| Formula | Symmetry | System | Functional | Remark | Result | expt. |
|---|---|---|---|---|---|---|
| cotunnite (PbCl2) | No. 62 | (100) facet, 11.3 Å thick | HSE06@PBE | - | calculated band gap 3.87 eV | PbCl2 (Pnma): band gap 4.86 eV (probably a direct gap, at an unstated temperature, from optical spectra, on microcrystals embedded in NaCl) |
| Pb4SnSe5 (100) | No. 139 | 8.8 Å thick | DFT-PBE | - | ionization potential 4.53 eV | - |
| Sr2LaRuO6 | No. 148 | point defect Ca_{La}, 1-in-4 replacement | r2SCAN+D3(BJ) | not the ground state | calculated widest gap near the Fermi level 0.861 eV; calculated gap between filled and empty levels 0.000 eV | - |
| TiTa2Co9 | No. 156 | point defect Ru_{Co} (site 1 of 5), 11.1% Ru-doped | DFT-PBEsol | - | lattice constant a 4.649 Å; lattice constant c 7.663 Å; mean distance from the doped site to its 6 nearest neighbours 2.383 Å; change in volume per atom 2.264 % | - |
| MgZnAl4Se8 | No. 216 | - | DFT-PBE | - | volume 22.7 Å³/atom | - |
| Ag5O6I | No. 167 | point defect Hg_{Ag} (9-fold site), 1-in-10 replacement | DFT-PBEsol | - | substitution energy -0.11 eV | - |
| Pd2Au3 | C2/m | (100) surface, 12.1 Å film | DFT-PBEsol | - | surface energy 1.56 J/m2 | - |
| ordered In0.2Ga0.8Sb (11-20) | No. 160 | 6.6 Å thick | DFT-PBEsol | - | mean distance to the nearest neighbour 2.665 Å; distance between the film's outermost nuclei 5.235 Å; shortest distance between two atoms 2.630 Å | - |